Simulation summary

Task: estimate the optB88-vdW result for defect chalcopyrite HgAl2Se4 (under 2 GPa pressure).
Answer: volume per atom 25.3 Å3/atom
As measured, HgAl2Se4 (I-4) at ambient pressure has a volume of 24.99 Å³/atom (diffraction).

Task: estimate the PBE+D2 result for LiBr (P63/mmc) (remark: without LO-TO splitting).
Answer: maximum zone-center phonon frequency (no LO-TO splitting) 463 1/cm
Experiment gives LiBr (Fm-3m) a highest zone-centre phonon of 171 cm⁻¹ (film, 295 K, far-infrared transmission minimum).

Q: What does DFT (PBEsol) give for 4H-silicon carbide (relaxed from P63mc polymorph 1)?
A: The energy difference ΔE with respect to the R3m phase is -0.28 meV/atom.

Task: estimate the DFT (PBE) result for Zr4CAs4 (I4/mmm) (-3.6% biaxial strain in the (001) plane).
Answer: ΔE vs. the undeformed cell 28.12 meV/atom and average in-plane stress (tensile positive) -4.983 GPa

Q: What does SevenNet-l3i5 (machine-learned potential) give for BaPbSn2Se6 (P4/mmm)?
A: The lowest ω_opt(Γ) (< 0 if imaginary) is -56.56 1/cm.

Task: estimate the DFT (PBE) result for Ba2LuSbO6 (Fm-3m).
Answer: ΔH_f -2.65 eV per atom

Task: estimate the DFT (PBE) result for CdZn4S4Se (R3m).
Answer: hole eff. mass (directional harmonic avg.) 0.344 m_e

Task: estimate the MACE-MPA-0 (machine-learned potential) result for Au4PbBi (F-43m) ((001) biaxial strain, ε = +1.6%).
Answer: volume per atom 22.6 Å3/atom